Calculated properties

B2Mn in P6/mmm by LAK → density of states within about 0.4 eV of the Fermi level 0.118 states/eV per atom, largest spin moment on one atom 2.985 μB; vs expt.: ordered moment = 2.6 μB (for Mn, 77 K)
GaAl3O6 in R-3, (11-20) surface, 7.3 Å film by PBE → electron affinity 4.20 eV
BaCdPF in P4/nmm by HSE06@PBE → calculated band gap 1.86 eV
Mg3RuC4 in Immm, (100) surface, 6.8 Å film by PBEsol → work function 3.63 eV
Cu2O3Sr in Cmmm, V_O[0] (6-fold site), relative to the pure elements, supercell of 36 atoms by r2SCAN → formation energy 3.45 eV
ClY in R-3m, freestanding sheet, layer count 2 by rev-vdW-DF2 → work function 4.97 eV
VWGe2Si2 in Cmmm, (010) surface, 16.1 Å film by WC → calculated band gap 0.00 eV
AsClNaTi in R3m, (11-20) surface plane, 5.2 Å thick film by LDA → density of states within about 0.2 eV of the Fermi level 0.578 states/eV per atom
Ge3Sn in P6_3mc, Ga_Ge (next to 3 Ge and 1 Sn), with 4.17% gallium by r2SCAN → density of states within about 0.4 eV of the Fermi level 0.119 states/eV per atom
CuInPI in R3m, (11-20) surface, 6.2 Å film by LDA → surface energy 0.54 J/m²
N4Sn3 in I-43d by MACE-MPA-0 (machine-learned potential) → Vickers hardness (empirical estimate) 5.987 GPa; vs expt.: N4Sn3 (Fd-3m): nanoindentation hardness = 13 GPa (polycrystal, load 0.003 N, nanoindentation)
TaW in Cmmm, (0 1 0) surface plane, 11.6 Å thick film by r2SCAN → work function 4.88 eV
W2FeB2 in Immm, (100) surface, 11.1 Å film by PBEsol (remark: doubtful) → work function 4.74 eV
CdMg5O6 in C2/m, (1 0 0) surface plane, 13.9 Å thick film by PBE+D3 → ionization energy 4.54 eV
In3Al3P3Sb2As in P31m, (10-10) surface, 18.9 Å film by B3LYP → calculated smallest direct gap 1.555 eV
ZnTe in F-43m, (110) surface, 8.7 Å film by HSE06 → ionization energy 5.76 eV; vs expt.: ionisation energy = 5.76 eV ((110) face)
BrCoS in Pmmn by rVV10 → volume 20.0 Å³ per atom
rock-salt ClLi by PBEsol → volume 16.2 Å³ per atom; vs expt.: volume = 17.00 Å³/atom (diffraction)
GeO6Si2 in C222 by PBEsol (remark: doubtful: the cell and its end members may not have kept one structure) → energy of mixing from SiO2 and GeO2 in the P6222 structure 3.099 meV/atom
Sb2STe2 in C2/m, Bi substituting for Te (2-fold site), 25% Bi by SCAN → density of states within about 0.4 eV of the Fermi level 0.195 states/eV per atom
GaP in R-3m, Si_P, 1-in-14 doping, with +0.75% equibiaxial strain parallel to (0001) by PBEsol → lattice constant a 3.856 Å, lattice constant c 19.11 Å, mean distance from the doped site to its 4 nearest neighbours 2.353 Å, change in volume per atom 0.424 %
La2O3 in P6/mmm, N substituting for O, under +2% of biaxial strain in the (0001) plane, 1 in 18 by PBE+D3 → net spin moment of the cell 1 μB, largest spin moment on one atom 0.877 μB
SSeW in P3m1, P_Se (site 2 of 4), on 1 of 12 sublattice sites by LDA (remark: doubtful: it includes the strain energy of another functional's geometry) → substitution energy 1.26 eV
SrPbF4 in R-3m, (11-20) surface, 6.2 Å film by HSE06@PBE → ionization energy 6.86 eV